Simulation summary

| Formula | Space group | System | Theory | Result | expt. |
|---|---|---|---|---|---|
| Ag2HfWS6 | R3 | - | HSE06@PBE | computed minimum direct energy gap 1.265 eV | - |
| Li2Mn3TaO8 | R-3m | - | DFT-r2SCAN | highest spin moment of any atom 3.750 Bohr magnetons | - |
| K3NiO3 | C2/m | - | DFT-r2SCAN | highest spin moment of any atom 1.820 Bohr magnetons | - |
| TiMoCo2Si2 | P21/m | - | DFT-PBEsol | computed bandgap 0.0 eV | - |
| W2Se3Te | P3m1 | - | PBE+D3(BJ) | m_e* 0.45 m_0 | - |
| manganese(II) telluride | P63/mmc | - | HSEsol | net spin moment 0.0 Bohr magnetons per atom | - |
| ordered Ti1.5Hf1.5N4 | Imm2 | - | DFT (LDA) | m_e* 0.39 m_0 | - |
| Ba2FeVO6 | Pmm2 | under uniaxial strain of -2.4% in the [100] direction, other dimensions fixed | DFT (LDA) | N(E) within ~0.2 eV of E_F 0.257 states/eV per atom; near-E_F spin polarization -43.27 %; highest spin moment of any atom 3.115 Bohr magnetons | - |
| Hf2Ti5N7 | C2/m | C2/m site ordering, fraction of unlike pairs = 43% | DFT-PBE | formation energy per atom -1.8 eV per atom | - |
| AgCuSnBi | P3m1 | - | PET-OMat-S (machine-learned potential) | modulus of rigidity (Hill average) 14.05 GPa; polycrystalline Young's modulus (Hill) 38.83 GPa; stiffness matrix element C11 76.00 GPa; stiffness matrix element C12 50.91 GPa; stiffness matrix element C13 42.11 GPa; stiffness matrix element C33 73.13 GPa | - |
| zinc zirconate | R3c | - | MACE-MPA-0+D3(BJ) (machine-learned potential) | mean atomic volume 12 Å^3/atom | - |
| ordered In0.5Ga0.5S | P-6m2 | - | PBE+D3(BJ) | bulk modulus B 32 GPa | - |
| NaLiClBr | R3m | 1.5 GPa | DFT (LDA) | computed minimum direct energy gap 4.678 eV | - |
| BeCd2ZnSe4 | Pm | - | DFT-PBE | ρ 5.139 g/cc; ⟨d_NN⟩ 2.419 Å; a 6.842 Å; unit cell dimension b 4.092 Å; lattice constant c 7.098 Å; conventional unit-cell parameter β 90.07 degrees | - |
| Sr2HfZrO6 | P4/mmm | - | DFT-PBEsol | m_e* 0.48 m_0 | - |
| trirutile cobalt tantalate | - | spin-paired calculation | PBEsol0 | computed bandgap 0.0 eV | CoTa2O6 (trirutile, P42/mnm): band gap = 3.22 eV (powder, UV-Vis diffuse reflectance) |